{"compound": "Gd1 N1", "space_group": "Fm-3m, no. 225", "system": "under 4 GPa", "method": "GGA-PBEsol", "density of states within about 0.2 eV of the Fermi level [states/eV per atom]": 0.066, "spin polarisation near the Fermi level [%]": 62.88, "largest spin moment on one atom [μB]": 6.809, "expt.": "Gd1 N1 (Fm-3m): ordered moment = 7 μB (film, 79.4 nm, for Gd, SQUID saturation magnetisation)"}
{"compound": "Ba1 Hg2 O5 Sn1", "space_group": "P3m1, no. 156", "system": "fixed PbHg₂SnO₅ cell", "method": "revPBE+D3(BJ)", "density of states within about 0.2 eV of the Fermi level [states/eV per atom]": 0.404}
{"compound": "Al4 Pd1 Zn1", "space_group": "I422, no. 97", "method": "AM05", "density of states within about 0.2 eV of the Fermi level [states/eV per atom]": 0.361}
{"compound": "B2 NiGa", "space_group": "Pm-3m", "system": "-1% biaxial strain in the (110) plane", "method": "GGA-PBE", "density of states within about 0.2 eV of the Fermi level [states/eV per atom]": 0.420, "mean Fermi velocity [10⁵ m/s]": 7.382}
{"compound": "Ag2 O4 Pb1 Ti1", "space_group": "P-3m1, no. 164", "system": "under 4 GPa", "method": "r²SCAN", "density of states within about 0.2 eV of the Fermi level [states/eV per atom]": 0.346, "spin polarisation near the Fermi level [%]": 28.37, "largest spin moment on one atom [μB]": 0.561}
{"compound": "Mo1 Pt1", "space_group": "P-3m1, no. 164", "system": "fixed MoRu cell", "method": "PW91", "density of states within about 0.2 eV of the Fermi level [states/eV per atom]": 1.101}
{"compound": "Ni4 Pt2 Si3", "space_group": "Amm2, no. 38", "method": "r²SCAN", "density of states within about 0.2 eV of the Fermi level [states/eV per atom]": 0.222}
{"compound": "Be1 Zn2", "space_group": "Amm2, no. 38", "system": "ε_biax = +1% in the (100) plane, all other strains zero", "method": "GGA-PBE", "density of states within about 0.2 eV of the Fermi level [states/eV per atom]": 0.209, "energy relative to the unstrained cell [meV/atom]": 1.310, "mean in-plane stress, positive in tension [GPa]": 1.871}
{"compound": "SrLaFeTiO6", "space_group": "F-43m", "system": "-0.75% uniaxial strain along [111]", "method": "LAK", "density of states within about 0.2 eV of the Fermi level [states/eV per atom]": 0.539, "spin polarisation near the Fermi level [%]": -35.83, "largest spin moment on one atom [μB]": 2.269}
{"compound": "Sr2HfSnSe6", "space_group": "P4/mmm", "system": "at 2.5 GPa", "method": "GGA-PBE", "density of states within about 0.2 eV of the Fermi level [states/eV per atom]": 0.454}
{"compound": "NaPb3", "space_group": "Pm-3m", "method": "GGA-PBE", "remark": "doubtful", "density of states within about 0.2 eV of the Fermi level [states/eV per atom]": 0.535, "mean Fermi velocity [10⁵ m/s]": 5.733}
{"compound": "F1 Hg2 N1", "space_group": "R3m, no. 160", "method": "GGA-PBE", "density of states within about 0.2 eV of the Fermi level [states/eV per atom]": 0.291, "mean Fermi velocity [10⁵ m/s]": 2.662}
{"compound": "O4 Ti1 W1", "space_group": "I-4m2, no. 119", "system": "-0.75% isotropic strain within the (001) plane", "method": "GGA-PBEsol", "density of states within about 0.2 eV of the Fermi level [states/eV per atom]": 0.287, "energy relative to the unstrained cell [meV/atom]": 3.014, "mean in-plane stress, positive in tension [GPa]": -5.833}
{"compound": "Co4 Hf1 Si4 Zr1", "space_group": "C2/m, no. 12", "system": "under uniaxial strain of +3% in the [100] direction, other dimensions fixed", "method": "GGA-PBEsol", "density of states within about 0.2 eV of the Fermi level [states/eV per atom]": 0.522, "energy relative to the unstrained cell [meV/atom]": 12.29, "uniaxial stress, positive in tension [GPa]": 9.851}
{"compound": "Al2 Pt1 Ti1", "space_group": "Pmc2₁, no. 26", "method": "GGA-PBEsol", "density of states within about 0.2 eV of the Fermi level [states/eV per atom]": 0.753}
{"compound": "Cu3 Pd5", "space_group": "I4/mmm, no. 139", "system": "fixed Cu₃Ni₅ cell", "method": "GGA-PBEsol", "density of states within about 0.2 eV of the Fermi level [states/eV per atom]": 0.619}
{"compound": "TaNbAsP", "space_group": "Imm2", "system": "-3.6% biaxial strain in the (010) plane, other dimensions held", "method": "GGA-PBE", "density of states within about 0.2 eV of the Fermi level [states/eV per atom]": 0.137, "energy relative to the unstrained cell [meV/atom]": 57.92, "mean in-plane stress, positive in tension [GPa]": -16.72}
{"compound": "Ge1 Hf2 Si3 V2", "space_group": "Pm, no. 6", "system": "ε_biax = +2.4% in the (001) plane, all other strains zero", "method": "SCAN", "density of states within about 0.2 eV of the Fermi level [states/eV per atom]": 0.546}
{"compound": "C1 Ge2 Si2", "space_group": "R3m, no. 160", "system": "-1% isotropic strain within the (0001) plane", "method": "optB86b-vdW", "density of states within about 0.2 eV of the Fermi level [states/eV per atom]": 0.167}
{"compound": "As1 La1 Rh1", "space_group": "I4₁md, no. 109", "system": "under uniaxial strain of +3% in the [110] direction", "method": "GGA-PBEsol", "density of states within about 0.2 eV of the Fermi level [states/eV per atom]": 0.571, "energy relative to the unstrained cell [meV/atom]": 5.268, "uniaxial stress, positive in tension [GPa]": 2.616}
{"compound": "Bi2 Mn1 O6 Sc1", "space_group": "R3, no. 146", "method": "r²SCAN", "density of states within about 0.2 eV of the Fermi level [states/eV per atom]": 0.394, "spin polarisation near the Fermi level [%]": 100, "largest spin moment on one atom [μB]": 3.761}
{"compound": "Nb1 S1 Te1", "space_group": "P-3m1, no. 164", "method": "LDA", "density of states within about 0.2 eV of the Fermi level [states/eV per atom]": 0.594}
{"compound": "Au1 La2 Si3 Sn3", "space_group": "Amm2, no. 38", "system": "under 1 GPa", "method": "GGA-PBEsol", "density of states within about 0.2 eV of the Fermi level [states/eV per atom]": 0.300}
{"compound": "AsTe", "space_group": "P63/mmc", "system": "started as NiAs type", "method": "r²SCAN", "density of states within about 0.2 eV of the Fermi level [states/eV per atom]": 0.551, "mean Fermi velocity [10⁵ m/s]": 9.110}